According to r2SCAN+D3(BJ)-ATM, wurtzite MgSe (-1% (0001) biaxial strain) has a volume of 25.7 Å³/atom.

According to OFR2, MgHfAg4 [Cmmm] (at 1.5 GPa) has a volume of 17.3 Å³/atom.

At the MS-B86bl level, Ga4NAs2P [R3m] shows a volume of 19.6 Å³/atom.

At the MACE-MPA-0 (machine-learned potential) level, rhombohedral Mg4OTe3 [R3m, No. 160] shows a volume of 28.9 Å³/atom.

According to r2SCAN+D3(BJ), SbNS2Cl6 [Immm] (at 1 GPa) has a volume of 24.1 Å³/atom. When SbNS2Cl6 (Immm) at ambient pressure is measured, the volume is 26.22 Å³/atom (diffraction).

According to HSE06, rhombohedral Li4NI [R-3m, No. 166] has a volume of 15.4 Å³/atom.

At the vdW-DF3-opt2 level, rhombohedral Zr2B [R3m, No. 160] shows a volume of 16.7 Å³/atom.

At the LDA level, cristobalite-type AlPO4 [I-4, No. 82] (-2% (001) biaxial strain) shows a volume of 14.8 Å³/atom. Experiment gives unstrained AlPO4 (P3121) a volume of 12.86 Å³/atom (diffraction).

At the PET-OMat-S (machine-learned potential) level, rhombohedral AlBP2 [R3m, No. 160] ([0001] axis strained uniaxially by +1%) shows a volume of 16.2 Å³/atom.

At the PBEsol level, MoPt2-type VPt2 [Immm, No. 71] shows a volume of 14.2 Å³/atom. As measured, VPt2 (Immm) has a volume of 14.39 Å³/atom (diffraction).

At the r2SCAN level, CsCl-type VRu (+3% (110) biaxial strain) shows a volume of 13.7 Å³/atom. When unstrained VRu (Pm-3m) is measured, the volume is 13.37 Å³/atom (diffraction).

At the r2SCAN+D3(BJ) level, hexagonal LaYO3 [P-6m2, No. 187] shows a volume of 20.5 Å³/atom.